Calculated properties

1. SrCa5Ag6 intermetallic in P2/m: HSE06 density of states within about 0.4 eV of the Fermi level 0.590 states/eV per atom
2. Al5InPAs5 in R3: PBEsol formation energy -0.4 eV/atom
3. alpha-TeO2 in P4_12_12: r²SCANh theoretical widest gap near the Fermi level 4.109 eV, theoretical gap between filled and empty levels 4.109 eV [experiment: band gap 3.58 eV (powder, 295 K, diffuse reflectance)]
4. CaIrGaAl intermetallic in R3m, (11-20)-oriented surface, d_slab = 8.5 Å: PBEsol density of states within about 0.2 eV of the Fermi level 0.712 states/eV per atom
5. lithium rhenium oxide Li5ReO6 in C2/m, Ni_Li (site 1 of 3), 1-in-20 replacement: HSE06 theoretical widest gap near the Fermi level 2.009 eV, theoretical gap between filled and empty levels 0.232 eV, net spin moment of the cell 1 μB, largest spin moment on one atom 1.703 μB
6. yttrium nickel iodide Y6NiI10 in P-1, Hf_Y (site 1 of 3), 1-in-12 replacement: r2SCAN substitution energy 2.3 eV
7. AsP5, P_As^× in a sheet, cell size N_atoms = 30: HSE06 theoretical widest gap near the Fermi level 1.702 eV, theoretical gap between filled and empty levels 1.702 eV
8. barium lead fluoride BaPbF6 in R-3m: HSE06 lattice constant a 7.654 Å, lattice constant c 7.650 Å [experiment: a = 7.45, c = 7.53 Å (diffraction)]
9. Sc3Se2S in Immm, (100) surface, 3.7 Å film: r2SCAN density of states within about 0.2 eV of the Fermi level 0.672 states/eV per atom
10. Cr2PdTe6, neutral Te vacancy in a sheet, 36-atom cell, from the pure elements: optPBE-vdW (remark: doubtful: it includes the strain energy of another functional's geometry) formation energy 1.3 eV
11. Nb4VC5 in C2/m: HSE06 theoretical band gap 0.0 eV
12. magnesium zinc oxide Mg2ZnO3 in Ama2, (010)-oriented surface, d_slab = 11.9 Å: LDA (remark: doubtful: it includes the strain energy of another functional's geometry) surface energy 0.9 J/m2
13. (101)-oriented GeSi4 surface in I4_1/amd, 11.5 Å thick hydrogen-passivated film: LAK ionization potential 4.8 eV
14. calcium palladium germanide Ca2Pd6Ge3 in P-62m, (10-10)-oriented surface, d_slab = 12.6 Å: PBEsol work function 3.7 eV
15. (001)-oriented TaNb4Se2S2 surface in C2/m, d_slab = 13.9 Å: r2SCAN surface energy 0.8 J/m2
16. In4Ga4PSb7 in Pm, P_Sb^× (site 4 of 7), supercell size: 32 atoms, reference: pure elements: LDA (remark: doubtful: it includes the strain energy of another functional's geometry) formation energy 0.1 eV